With SevenNet-0 (machine-learned potential), we obtain for CuSbAs2 [I-42d] a volume of 25.0 Å³/atom.
With DFT (PBEsol), we obtain for Bi1 Co1 Ga1 In1 La1 [P-1] (Pmmm configuration) a volume of 23.3 Å³/atom.
With MACE-MPA-0 (machine-learned potential), we obtain for Ni3Au [I4/mmm] a volume of 12.7 Å³/atom.
Calculations on Ag4 Au5 Pd1 [Cmmm] with r2SCAN meta-GGA yield a volume of 17.1 Å³/atom.
Calculations on B4 Ni2 Ta1 [Immm] (pressurized to 4.5 GPa) with HSE06 hybrid DFT yield a volume of 8.4 Å³/atom.
With HSE06 hybrid DFT, we obtain for Ag2 Al2 S1 Te3 [P1] a volume of 28.2 Å³/atom.
Calculations on Fe1 Pt2 [I4_1/amd] (AFM, alternating (110) planes) with HSE12s yield a volume of 14.9 Å³/atom.
Calculations on Ag4 Ni1 Pt5 [P4/mmm] with BEEF-vdW yield a volume of 16.4 Å³/atom.
With DFT (PBEsol), we obtain for UCoGa [P-62m] (+0.8% biaxial strain in the (0001) plane) a volume of 15.9 Å³/atom.
With r2SCAN meta-GGA, we obtain for Cr1 Fe1 V6 [Cmmm] (pressurized to 5 GPa) a volume of 12.2 Å³/atom.
With r2SCAN meta-GGA, we obtain for Sb2 Zn3 [C2/m] a volume of 25.3 Å³/atom.
Calculations on AgAlO2 [P63/mmc] (-1.2% biaxial strain in the (11-20) plane) with HSE06 hybrid DFT yield a volume of 10.8 Å³/atom. As measured, unstrained AgAlO2 (P63/mmc) has a volume of 11.09 Å³/atom (diffraction).
Calculations on Cl6 N1 S2 Sb1 [Immm] (pressurized to 4 GPa) with HSE06+D3 yield a volume of 22.1 Å³/atom. As measured, Cl6 N1 S2 Sb1 (Immm) at ambient pressure has a volume of 26.22 Å³/atom (diffraction).
With Stillinger-Weber (force field), we obtain for 15R-ZnS [R3m] a volume of 19.7 Å³/atom. When it is measured, the volume is 19.85 Å³/atom (15-layer polytype, diffraction).
With SevenNet-0 (machine-learned potential), we obtain for Au5 Mn2 Sb1 [I4/mmm] a volume of 18.3 Å³/atom.
Calculations on LuWO4 [Cmmm] with r2SCAN meta-GGA yield a volume of 12.5 Å³/atom.
With optPBE-vdW, we obtain for Au2 In1 La1 O4 [C2/m] a volume of 17.7 Å³/atom.
With MS2, we obtain for In1 Mn1 Ti2 [P4/mmm] a volume of 15.7 Å³/atom.
With PET-OMat-S (machine-learned potential), we obtain for Sc3Co2Zn [P4/mmm] a volume of 16.4 Å³/atom.
With PET-OMAD-S+D3(BJ) (machine-learned potential), we obtain for C6 N6 O3 [P2_1] (pressurized to 2 GPa) a volume of 11.2 Å³/atom.
Calculations on Co1 Ni1 Zn1 Zr1 [F222] ((110) biaxial strain, ε = -3%) with DFT (PBEsol) (remark: doubtful: it relaxed to a cell whose proportions differ from the given one's by over 8%) yield a volume of 13.3 Å³/atom.
Calculations on Ag2 Ge1 Ni1 Se4 [I-4] (FM spin arrangement) with HSE06 hybrid DFT (remark: doubtful) yield a volume of 24.7 Å³/atom.
With MACE-MPA-0 (machine-learned potential), we obtain for As1 Cs1 Na2 [Fm-3m] a volume of 28.7 Å³/atom.
With DFT (PBEsol), we obtain for Co2 Fe5 Pt1 [R3m] a volume of 11.7 Å³/atom.